Computed values

| Compound | Symmetry | System | Method | Remark | Result | experiment |
|---|---|---|---|---|---|---|
| simple cubic Sn | - | - | DFT-LDA | doubtful | mean Fermi velocity 13.49 10⁵ m/s | - |
| MoCo2Al | P4/mmm | - | SevenNet-l3i5 (machine-learned potential) | without LO-TO splitting | highest zone-center phonon 312 cm⁻¹ | - |
| SnGe2SeTe2 | #156 | - | PET-OMat-S (machine-learned potential) | doubtful: it includes the strain energy of another functional's geometry | formation energy -0.20 eV per atom | - |
| ScInAlN3 | #44 | - | DFT (PBE) | without LO-TO splitting | highest zone-center phonon 586 cm⁻¹ | - |
| LuNiGe3 | #65 | - | DFT (PBE) | - | largest spin moment on one atom 0.000 μB | - |
| gaspéite (NiCO3) | - | under uniaxial strain of +2% in the [11-20] direction | revTPSS | - | largest spin moment on one atom 1.608 μB | NiCO3 (R-3c): ordered moment 1.9 μB (for Ni, at 4.5 K, by neutron diffraction, on a powder) |
| zinc-blende Sn0.5Ge0.5 | - | - | GFN1-xTB (tight binding) | - | shear modulus (Hill average) 22.94 GPa; Young's modulus (Hill average) 61.57 GPa; elastic constant C11 86.48 GPa; elastic constant C12 54.31 GPa; elastic constant C44 29.10 GPa | - |
| wurtzite AlN | - | - | DFT (PBE) | - | static dielectric constant 8.7 | static permittivity 9.14 (wurtzite, average) |
| LaNbO4 | #115 | same cell size and shape as LuNbO4 | r2SCAN meta-GGA | - | hole mass (harmonic mean over directions) 1.109 m_e | - |
| MnNi3Al2 | #139 | I4/mmm ordering, 67% unlike pairs | LAK | doubtful: it includes the strain energy of another functional's geometry | formation energy -0.49 eV per atom | - |
| Ti4WC5 | #166 | +1.6% (0001) biaxial strain | GFN1-xTB (tight binding) | - | energy relative to the unstrained cell 7.237 meV/atom; mean in-plane stress, positive in tension 7.411 GPa | - |
| RuMoN2 | R-3m | at 2 GPa | r2SCAN meta-GGA | - | volume 9.8 Å³ per atom | - |
| MoSe2 | - | 2D slab, biaxially strained in plane by +1% | GFN1-xTB (tight binding) | - | energy relative to the unstrained cell 1.918 meV/atom; mean in-plane stress, positive in tension 0.924 N/m | - |
| ordered W0.5Mo0.5Si2 | #3 | -2.4% (001) biaxial strain | PET-OMAD-S (machine-learned potential) | - | energy relative to the unstrained cell 23.11 meV/atom; mean in-plane stress, positive in tension -12.09 GPa | - |
| hexagonal YAlO3 | #194 | +4.5% (11-20) biaxial strain, out-of-plane dimension fixed | PBE0@PBE | - | calculated smallest direct gap 5.695 eV | - |
| SbNbTe4 | #74 | - | PET-OMAD-S (machine-learned potential) | - | formation energy -0.19 eV per atom | - |
| CrN | #225 | same cell size and shape as NbN | PW91 | - | magnetic moment 1.44 μB per atom | - |
| Ba2ZrSnO6 | #123 | - | DFT (PBE) | - | calculated band gap 2.02 eV | BaZr0.5Sn0.5O3 (alloy, Pm-3m): band gap 4.2 eV (UV-vis diffuse reflectance at room temperature) |
| CoPtNi4Cu2 | #156 | - | DFT (PBEsol) | - | density of states within about 0.4 eV of the Fermi level 1.221 states/eV per atom; spin polarisation near the Fermi level -61.03 %; largest spin moment on one atom 1.711 μB | - |
| NiClI | - | 2D slab | DFT (PBEsol) | - | lattice constant a 3.671 Å; mean distance to the nearest neighbour 2.501 Å; height between the outermost atoms 2.770 Å; shortest distance from Cl to its first shell of neighbours 2.430 Å; longest distance from Cl to its first shell of neighbours 2.430 Å | - |
| BiSbSe3 | #9 | - | DFT (PBEsol) | doubtful: the gap is so narrow that the bands may be inverted | electron effective mass 0.51 electron masses | - |
| ordered Si0.375Ge0.625 | #25 | +1.5% (100) biaxial strain | DFT (PBEsol) | - | lowest optical phonon at the zone centre (negative if imaginary) 78.48 cm⁻¹ | - |
| Rb3FeAs2O8 | #12 | - | r2SCAN meta-GGA | - | magnetic moment 0.00 μB per atom | - |
| AlRu | #221 | same cell size and shape as HfRu | DFT (PBE) | - | density of states within about 0.2 eV of the Fermi level 1.074 states/eV per atom; mean Fermi velocity 4.321 10⁵ m/s | - |
| PbSeO3 | - | 2D slab | DFT (PBEsol) | - | ionization energy 5.98 eV | - |
| LaYAl2O6 | #155 | - | DFT (PBE) | doubtful | hole mass (harmonic mean over directions) 1.023 m_e | - |
| Ge4C | #12 | - | GFN1-xTB (tight binding) | - | shear modulus (Hill average) 36.66 GPa; Young's modulus (Hill average) 96.48 GPa | - |
| ordered BaZr0.5Ti0.5O3 | #123 | -1.5% (001) biaxial strain | DFT (PBEsol) | - | energy relative to the unstrained cell 7.509 meV/atom; mean in-plane stress, positive in tension -5.767 GPa | - |
| Li2HfTeO6 | #146 | - | r2SCAN meta-GGA | - | density 6.573 g/cm³; mean distance to the nearest neighbour 1.944 Å; lattice constant a 5.140 Å; lattice constant c 13.78 Å; mean distance from the Hf site to its 6 nearest neighbours 2.067 Å | a = 5.164, c = 13.782 Å (X-ray diffraction) |
| Fe2PCl | #99 | same cell size and shape as Mn2PCl | rev-vdW-DF2 | - | magnetic moment 0.00 μB per atom | - |
| Nb3AsP2 | #8 | +1.5% (001) biaxial strain | DFT (PBEsol) | - | lattice constant a 12.04 Å; lattice constant b 3.406 Å; lattice constant c 9.976 Å; density 7.039 g/cm³; mean distance to the nearest neighbour 2.539 Å; shortest distance from As to its first shell of neighbours 2.601 Å | - |
| SbSe3 | P4/mmm | - | r2SCAN meta-GGA | - | volume 24.3 Å³ per atom | - |